Computed values

Compound; Space group; Theory; Remark; Bulk over shear modulus; Longitudinal sound speed [km/s]; Transverse sound speed [km/s]; Mean sound speed [km/s]; Debye temperature [K]; Minimum lattice thermal conductivity [W/(m K)]; measured
BaRu2O6; Pbam; r²SCAN; -; 1.92; 6.30; 3.49; 3.89; 493; 1.3; -
ZnMn(CO3)2; R-3; r²SCAN+U; -; 2.35; 6.89; 3.59; 4.02; 558; 1.7; -
LaFeRhSi2; I-4m2; r²SCAN; metallic, and in good metals electrons carry most of the heat; 1.62; 5.43; 3.16; 3.51; 404; 0.98; -
Sr2Cu3; Cmcm; r²SCAN; metallic, and in good metals electrons carry most of the heat; 1.81; 3.43; 1.93; 2.15; 220; 0.48; -
C9H9Br2CuN2; C2/m; r²SCAN+rVV10; -; 2.43; 3.22; 1.66; 1.86; 248; 0.73; -
Ir4CuB3; Pmmm; r²SCAN; metallic, and in good metals electrons carry most of the heat; 2.63; 5.17; 2.60; 2.91; 387; 1.1; -
Sr2AuGa3Sn4; P-4m2; r²SCAN; metallic, and in good metals electrons carry most of the heat; 3.59; 3.25; 1.47; 1.65; 166; 0.39; -
WPd2Pt2; C2/m; r²SCAN; metallic, and in good metals electrons carry most of the heat; 2.54; 4.79; 2.43; 2.73; 329; 0.88; -
Sc4SiCSb; Cmcm; r²SCAN; metallic, and in good metals electrons carry most of the heat; 1.63; 6.39; 3.71; 4.11; 452; 1.0; -
MgFe3(PO4)3; P1; r²SCAN+U; -; 1.35; 3.82; 2.33; 2.57; 320; 0.82; -
C32H20N4; P-1; r²SCAN+rVV10; -; 2.66; 3.81; 1.91; 2.14; 295; 0.91; -
rubidium cobalt trifluoride; Cmcm; r²SCAN+U; -; 2.12; 4.79; 2.58; 2.88; 351; 0.93; "RbCoF3 (Pm-3m): Debye temperature 397 K (295 K, from elastic constants, VRH average of room-temperature elastic constants of Rousseau et al.); RbCoF3 (cubic perovskite, Pm-3m): transverse speed of sound 2.888 km/s (295 K, Hill average of single-crystal elastic constants, ultrasonic pulse); RbCoF3 (perovskite (cubic), Pm-3m): longitudinal speed of sound 5.286 km/s (295 K, Hill average from single-crystal constants, ultrasonic pulse)"